Calculated properties

crystal  space group  case  theory  remark  result  experimental value
hexagonal YZnSn intermetallic  P63/mmc, #194  under biaxial strain of +0.5% in the (0001) plane  r2SCAN  -  a-axis lattice constant 4.576 Å; calculated density 6.688 g/cc; mean nearest-neighbour distance 2.840 Å  -
Nb5Pb  Cmmm  +1% biaxial strain in the (010) plane, other dimensions held  r2SCAN  -  density of states N(E) averaged over approximately EF ± 0.2 eV 0.799 states/eV per atom; strain energy 4.240 meV/atom; ⟨σ∥⟩ (tension positive) 3.457 GPa  -
orthorhombic Cu2Se4SiZn  Pmn21, #31  under biaxial strain of -1% in the (010) plane  GLLB-SC  -  calculated Eg^dir 1.678 eV  unstrained Cu2Se4SiZn (wurtz-stannite, Pmn21): smallest direct gap 2.35 eV (300 K)
orthorhombic K4Mg2SnSi (potassium magnesium tin silicide)  Amm2, #38  -  HSE06  -  calculated Eg^dir 0.805 eV; hole effective mass (harmonic mean over directions) 0.883 mₑ  -
trigonal Fe3Co4Sn2 intermetallic  P-3m1, #164  same cell size and shape as Fe3Co4Ge2  HSE06  -  total magnetic moment per atom 1.75 μB per atom  -
HgScAlSe2Te2  C2  on the lattice of HgAlGaSe2Te2  evGW0@r²SCAN  -  calculated Eg^dir 2.242 eV  -
triclinic C6H2B2Cl2Se4  P-1, #2  -3% (001) biaxial strain, out-of-plane dimension fixed  r²SCAN+rVV10  -  calculated band gap Eg 3.04 eV  -
InGa2BP4  Imm2  -  HSE06  -  calculated density 4.204 g/cc; mean nearest-neighbour distance 2.202 Å; a-axis lattice constant 7.514 Å; unit cell dimension b 7.531 Å; c-axis lattice parameter 10.86 Å  -
triclinic C7H6N4O  P-1, #2  -  PBE0  -  calculated Eg^dir 3.707 eV  -
tetragonal CdSSnTe  I-4m2, #119  -  r2SCAN  -  calculated density 6.162 g/cc; mean nearest-neighbour distance 2.810 Å; a-axis lattice constant 5.981 Å; c-axis lattice parameter 11.78 Å; ⟨d⟩ from the Cd site to its 6 NNs 2.979 Å  -
NbSn2  Fddd  -  r2SCAN  -  a-axis lattice constant 5.689 Å; unit cell dimension b 9.889 Å; c-axis lattice parameter 19.21 Å; calculated density 8.122 g/cc; mean nearest-neighbour distance 2.893 Å; shortest Sn nearest-neighbour distance 2.871 Å  a = 5.648, b = 9.86, c = 19.127 Å (diffraction, on the paper's own axes), density 8.08 g/cm³
sphalerite-type CdSe  -  -  GW (G0W0 from PBE)  -  calculated band gap Eg 1.19 eV  band gap 1.7 eV (zincblende, 300 K)
Ba3SiSe  Imma  -  MACE-MPA-0+D3(BJ) (machine-learned potential)  -  Hill shear modulus 7.03 GPa; VRH Young's modulus 19.52 GPa; Hill-averaged Poisson ratio 0.388; longitudinal sound velocity vl (polycrystalline) 3.050 km s⁻¹; aggregate shear-wave velocity VS 1.307 km s⁻¹; Debye temperature from elastic constants 126.6 K  -
rhombohedral AlB2O6Sr  R-3, #148  pressurized to 8 GPa  LDA  -  density of states N(E) averaged over approximately EF ± 0.2 eV 0.768 states/eV per atom  -
tetragonal Ba2Ir4In3Ga intermetallic  P-4m2, #115  -  r2SCAN  -  heat of formation -0.33 eV/atom  -
hexagonal CaBi2HfO6 (calcium bismuth hafnium oxide)  P-6m2, #187  -  SevenNet-l3i5 (machine-learned potential)  -  lowest ω_opt(Γ) (< 0 if imaginary) -154.9 1/cm  -
monoclinic Fe3Pd3Pt2Ni2 intermetallic  Pm, #6  +5.4% shear, axes [100] and [010]  r²SCAN-L  -  density of states N(E) averaged over approximately EF ± 0.2 eV 0.855 states/eV per atom; electron spin polarization in an energy window around EF -59.06 %; largest local spin magnetic moment μ_spin 3.043 μB  -
VNi7  Fm-3m  -  LDA  doubtful  heat of formation -0.10 eV/atom  -
HfRuCl6  P-31m  -  r²SCAN+rVV10  -  K0 19 GPa  -
rhombohedral CaCl6KNaSr  R3, #146  -  CAM-B3LYP  -  calculated Eg^dir 9.577 eV  -
TaAu3  I4/mmm  -  HSE06  -  density of states N(E) averaged over approximately EF ± 0.2 eV 0.307 states/eV per atom; mean Fermi speed 6.505 10⁵ m/s; Hill shear modulus 53.22 GPa; VRH Young's modulus 146.6 GPa; stiffness matrix element C11 267.8 GPa; stiffness matrix element C12 134.7 GPa  -
rhombohedral Mo15Sn2Se19 (molybdenum tin selenide)  R-3c, #167  under biaxial strain of -1% in the (0001) plane  CAM-B3LYP  -  strain energy 0.930 meV/atom; ⟨σ∥⟩ (tension positive) -0.650 GPa  -
cubic TaNi7 intermetallic  Fm-3m, #225  -  WC  -  density of states N(E) averaged over approximately EF ± 0.2 eV 1.295 states/eV per atom  -
orthorhombic AsRhS  Pmn21, #31  same cell size and shape as CoAsS  PBEsol  -  energy at which optical absorption first reaches 10 per micrometre 1.550 eV; 589 nm reflectivity 45.58 %; n at 589 nm 4.823; k at 589 nm 1.243; n at 193 nm 2.032; k at 193 nm 2.483  -